At the MACE-MPA-0 (machine-learned potential) level, FeLi4N2 (space group #71) shows a formation enthalpy of -0.3 eV atom⁻¹.

According to DFT (r2SCAN), InAgCoMg (space group #111) (fixed MgIrAgIn cell) has a net spin moment of 0.4 μB/atom.

According to DFT-LDA, Cu2ZnMgN (space group #123) (remark: doubtful: it includes the strain energy of another functional's geometry) has a formation enthalpy of 0.3 eV atom⁻¹.

According to DFT (PBEsol), Ta2SrBaO6 (space group #123) has an electronic DOS in a window of about ±0.2 eV centered on the Fermi energy of 0.239 states/eV per atom.

According to PET-OMat-S (machine-learned potential), ZnMg3Se2Te2 (space group #160) has a GH of 15.54 GPa, an E_VRH of 41.32 GPa, a c11 of 65.70 GPa, a c12 of 30.39 GPa, a c13 of 25.67 GPa and a c33 of 69.46 GPa.

According to DFT (r2SCAN), RuCo6 (space group #12) has a formation enthalpy of 0.1 eV atom⁻¹.

At the vdW-DF-cx level, Sn2PbCdS4 (space group Cmmm) shows a bulk elastic modulus of 64 GPa.

At the DFT (r2SCAN) level, SnMgAg2STe3 (space group #9) (fixed Ag2CdSnSTe3 cell) shows a bulk elastic modulus of 39 GPa.

According to DFT (PBEsol), In2CO (space group #166) has a volume of 15 Å^3/atom.

At the DFT (PBEsol) level, BiNaS2 (space group #59) shows a volume of 23 Å^3/atom.

At the DFT (r2SCAN) level, MnCaO3 (space group #63) shows a net spin moment of 0.6 μB/atom.

According to DFT (r2SCAN), InAgTeSe (space group #5) has a computed band gap of 0.4 eV.

According to DFT (PBEsol), Ni3Pt2Pd3 (space group #160) (FM) has a cell parameter a of 2.688 Å, a c of 51.11 Å, a ρ of 13.79 g/cc and a mean nearest-neighbour distance of 2.595 Å.

At the hybrid DFT (HSE06) level, Al5As4Sb (space group #44) (+3.6% biaxial strain parallel to (001), zero out-of-plane strain) shows a mean nearest-neighbour distance of 2.534 Å, a shortest Al nearest-neighbour distance of 2.511 Å and a longest Al–X distance (X = first-shell neighbor) of 2.706 Å.

At the PET-OMAD-S (machine-learned potential) level, SrF2 (space group #129) shows a volume of 15 Å^3/atom. In experiments on SrF2 (Fm-3m), the volume is 15.54 Å³/atom (diffraction).

According to DFT (r2SCAN), C40 MoSi2 (under uniaxial strain of -1.5% in the [0001] direction) has an energy relative to the unstrained structure of 3.785 meV atom⁻¹ and a stress along the uniaxial loading direction (positive for tension) of -6.055 GPa.

At the HLE17 level, Pd2Rb3CsH8 (space group #81) (at p = 2 GPa) shows an electron band mass of 1.18 mₑ.

At the PET-MAD-S 1.6 (machine-learned potential) level, BaSiH6 (space group Fm-3m) shows a lowest optical-branch frequency at the BZ center (negative for an imaginary mode) of -292.1 cm⁻¹.

According to DFT (r2SCAN), PbWO4 (space group #198) (fixed WSnO4 cell) has an electron band mass of 3.03 mₑ.

According to DFT (PBEsol), Ga2SiSe (space group Aem2) has a bulk elastic modulus of 62 GPa.

According to PET-MAD-S 1.6 (machine-learned potential), Zn5MgS6 (space group #21) (fixed MgCd5S6 cell) has a bulk elastic modulus of 25 GPa.

At the HSE06+D3 level, C10H14O4Pt (space group #2) (ε_biax = -0.8% in the (001) plane) shows a longest Pt–X distance (X = first-shell neighbor) of 1.984 Å and a strain perpendicular to the (001) plane of 0.516 %.

According to DFT (r2SCAN), AgCuBa2Sb2 (space group #187) (under uniaxial strain of +1% in the [11-20] direction) has a c of 9.408 Å, a ρ of 6.196 g/cc, a mean nearest-neighbour distance of 3.021 Å, a shortest Ag nearest-neighbour distance of 2.743 Å, a longest Ag–X distance (X = first-shell neighbor) of 2.753 Å and an average strain perpendicular to the loading direction of -0.262 %.

According to hybrid DFT (HSE06), Ni4Pt3Co (space group #44) (ε_biax = +1% in the (100) plane) has a computed band gap of 0.0 eV.